Calculated properties

- rock-salt ZnO [Fm-3m], -0.75% uniaxial strain along [001]: LDA volume 9.3 A^3/atom; vs experiment: unstrained ZnO (P63mc): volume 11.90 Å³/atom (293 K, diffraction)
- Ga₄B₂As₃Sb₃ [P3m1, no. 156]: N12 lowest ω_opt(Γ) (< 0 if imaginary) 36.89 cm-1
- CoPdCu₂N [P4/mmm, no. 123]: MACE-MPA-0 (machine-learned potential) GH 54.32 GPa, isotropic Young's modulus in the Voigt–Reuss–Hill (VRH) scheme 144.5 GPa, c11 208.4 GPa, c12 78.10 GPa, c13 116.8 GPa, c33 266.1 GPa
- CdYZn₄ [P6/mmm, no. 191], cell parameters taken from MgYZn₄: HSE06 theoretical band gap 0.00 eV
- Heusler HfPd2Sn [Fm-3m], -1.6% biaxial strain in the (001) plane: LDA theoretical band gap 0.00 eV
- Ti₂TaNbCu₈ [C2/m, no. 12], under biaxial strain of -2% in the (010) plane: LDA average DOS within approximately ±0.4 eV of the Fermi level 0.460 states/eV per atom
- Co₂AlSi [P4/mmm, no. 123]: HSE12s volume 11.0 A^3/atom
- CdIn₂SiO₆ [R3, no. 146], under biaxial strain of +2.25% in the (0001) plane: r2SCAN ε(0) 15.1
- Lu4Au3Li [P4/mmm]: r2SCAN c33 91.74 GPa, c44 36.07 GPa, ν (Hill average) 0.275, vL (polycrystal) 3.092 km/s, polycrystalline transverse sound velocity 1.723 km/s, Debye temperature from elastic constants 203.7 K
- AcInF₆ [R3̄m, no. 166], pressure: 8 GPa: r2SCAN ε(0) 13.6
- stannite-type Cu₂HgGeTe₄: r2SCAN volume 28.7 A^3/atom
- Y₃CuSnS₇ [P6₃, no. 173], +3% equibiaxial strain in (0001), other strain components zero: HSE06 theoretical band gap 2.65 eV
- FeRuPt₂ [P4/mmm, no. 123]: PBEsol+DMFT theoretical band gap 0.00 eV
- MoNiAl [P6̄m2, no. 187]: LDA (remark: doubtful) net magnetic moment μ 0.00 μ_B/atom
- InAl₂ [R3̄m, no. 166]: HSE12s volume 23.3 A^3/atom
- Fe2BiSbO8 [Immm], +2.4% uniaxial strain along [100]: BLYP net magnetic moment μ 0.00 μ_B/atom